{"compound": "CoV", "space_group": "Pm-3m, no. 221", "system": "ε_[111] = +1.5%, uniaxial", "method": "r2SCAN", "volume [Å³/atom]": 12.1}
{"compound": "Mg2Ta3O8", "space_group": "C2/m", "method": "MACE-MPA-0 (machine-learned potential)", "volume [Å³/atom]": 11.8}
{"compound": "Ta2HgO6", "space_group": "P42/mnm, no. 136", "system": "under biaxial strain of -1.5% in the (001) plane", "method": "SevenNet-l3i5 (machine-learned potential)", "volume [Å³/atom]": 13.0}
{"compound": "CdPb5Se3S3", "space_group": "P4/mmm, no. 123", "method": "HSE06", "volume [Å³/atom]": 27.1}
{"compound": "CdNiPt4", "space_group": "P4/mmm, no. 123", "method": "r2SCAN", "volume [Å³/atom]": 15.1}
{"compound": "Pb5H10N2Te2", "space_group": "C2/c", "system": "at 6 GPa", "method": "r²SCAN+rVV10+SOC", "volume [Å³/atom]": 14.8}
{"compound": "Ni5Ti", "space_group": "Cmmm, no. 65", "system": "under biaxial strain of +1.5% in the (001) plane", "method": "HSE06", "volume [Å³/atom]": 11.2}
{"compound": "RhMo2S2Se4", "space_group": "P3m1, no. 156", "method": "LDA", "volume [Å³/atom]": 19.3}
{"compound": "Zn3AgPt4", "space_group": "I4/mmm, no. 139", "method": "SevenNet-l3i5 (machine-learned potential)", "volume [Å³/atom]": 15.2}
{"compound": "ZrTa3Sn2", "space_group": "Fmm2", "method": "PET-OMAD-S (machine-learned potential)", "volume [Å³/atom]": 19.8}
{"compound": "GaInHf6N", "space_group": "F-43m, no. 216", "method": "PBEsol", "volume [Å³/atom]": 18.4}
{"compound": "W2TiS2Se2Te2", "space_group": "P3m1", "method": "r²SCAN+D3(BJ)", "volume [Å³/atom]": 21.8}
{"compound": "AlMg2NaSeS3", "space_group": "Cm, no. 8", "system": "under biaxial strain of +1% in the (010) plane", "method": "HSE06", "volume [Å³/atom]": 23.8}
{"compound": "In8P3Sb5", "space_group": "P3m1, no. 156", "method": "PBEsol", "volume [Å³/atom]": 31.0}
{"compound": "Al8Au2PdZnY4", "space_group": "Cm, no. 8", "method": "PBEsol", "volume [Å³/atom]": 18.8}
{"compound": "GeSiC", "space_group": "Ima2, no. 46", "system": "at 9 GPa", "method": "PBEsol", "volume [Å³/atom]": 12.5}
{"compound": "Tl2O", "space_group": "R-3m, no. 166", "method": "r²SCAN+D3(BJ)", "volume [Å³/atom]": 22.9, "observed": "volume = 22.51 Å³/atom (diffraction)"}
{"compound": "InSnSb", "space_group": "I4mm", "method": "r2SCAN", "volume [Å³/atom]": 28.0}
{"compound": "Sn3Cu3Ag", "space_group": "I4mm, no. 107", "method": "PBEsol", "volume [Å³/atom]": 18.0}
{"compound": "LuNb2Al4", "space_group": "I4/mmm", "method": "PBEsol", "volume [Å³/atom]": 17.9}
{"compound": "chalcopyrite ZnGeAs2", "space_group": "I-42d", "system": "at 2 GPa", "method": "HSE06", "volume [Å³/atom]": 22.1, "observed": "ZnGeAs2 (I-42d) at ambient pressure: volume = 22.40 Å³/atom (diffraction)"}
{"compound": "PtTbC2", "space_group": "Amm2, no. 38", "system": "ε_[100] = +2%, uniaxial", "method": "PET-OMat-S (machine-learned potential)", "volume [Å³/atom]": 14.1}
{"compound": "LaRb2SbTe3S", "space_group": "Pm, no. 6", "method": "HSE06", "volume [Å³/atom]": 37.6}
{"compound": "C10H12N2O8S2", "space_group": "P-1, no. 2", "system": "at 1.5 GPa", "method": "r²SCAN+rVV10", "remark": "doubtful: the cell isn't fully relaxed", "volume [Å³/atom]": 9.3, "observed": "C10H12N2O8S2 (P-1) at ambient pressure: volume = 10.53 Å³/atom (diffraction)"}
{"compound": "MoHgBa2O6", "space_group": "Fm-3m, no. 225", "method": "r2SCAN", "volume [Å³/atom]": 15.1}
{"compound": "Cr5B3", "space_group": "I4/mcm, no. 140", "system": "under biaxial strain of -0.75% in the (001) plane", "method": "PBEsol", "volume [Å³/atom]": 8.8, "observed": "unstrained Cr5B3 (I4/mcm): volume = 9.18 Å³/atom (diffraction)"}
{"compound": "SnTiBa2O6", "space_group": "P4/mmm, no. 123", "method": "PET-OMat-S (machine-learned potential)", "volume [Å³/atom]": 13.9}
{"compound": "PdMoSe4", "space_group": "P21/c, no. 14", "method": "HSE06", "volume [Å³/atom]": 19.2}
{"compound": "La3Ni2O6", "space_group": "I4/mmm", "method": "HSEsol", "volume [Å³/atom]": 13.3, "observed": "volume = 13.83 Å³/atom (298 K, diffraction)"}
{"compound": "Rh6CrLu", "space_group": "P4/mmm, no. 123", "method": "HSE06", "volume [Å³/atom]": 14.2}
{"compound": "ZrP2O6H2", "space_group": "P-3m1, no. 164", "method": "SevenNet-0+D3(BJ) (machine-learned potential)", "volume [Å³/atom]": 12.8, "observed": "volume = 12.89 Å³/atom (diffraction)"}
{"compound": "GaFeLi2F7", "space_group": "Imma, no. 74", "method": "PBE+U", "volume [Å³/atom]": 12.4}